Computed values

HfSnO4 in Cmmm, #65 ([001] axis strained uniaxially by +1%) was studied in vdW-DF (remark: without LO-TO splitting), where its top zone-centre optical mode equals 716 1/cm. Mg3PAs in Pmm2, #25 ((010) in-plane biaxial strain of -1.5%) was studied in DFT-PBEsol (remark: without LO-TO splitting), where its top zone-centre optical mode equals 374 1/cm. CdZn3SSe3 in R3m (-2% uniaxial strain along [1-100]) was studied in revTPSS, where its conduction-band effective mass equals 0.11 m_e. Fe3Zn in Pm-3m was studied in DFT (LDA), where its net spin moment equals 1.44 μ_B/atom. orthorhombic ZnGeN2 in Pna21, #33 ((001) biaxial strain, ε∥ = +2.4%, ε⊥ = 0) was studied in DFT-PBE (remark: doubtful), where its strain energy equals 15.67 meV/atom. K2LiAs in P63/mmc, #194 was studied in DFT-PBEsol, where its calculated density equals 2.307 g/cm^3, its mean nearest-neighbour distance equals 3.090 angstrom, its lattice parameter a equals 4.929 angstrom, its lattice constant c equals 10.95 angstrom and its ⟨d⟩ from the Li site to its 3 NNs equals 2.846 angstrom. tetragonal SrSnO3 in I4/mcm, #140 ([001] axis strained uniaxially by +1.5%) was studied in rigid-ion Morse (force field), where its mean atomic volume equals 13.5 Å³/atom. Measurements on unstrained SrSnO3 (Pnma) find a volume of 13.13 Å³/atom (diffraction). Within PET-OMAD-S (machine-learned potential), AgLiS in Pnma is found to have a compression modulus of 22 GPa.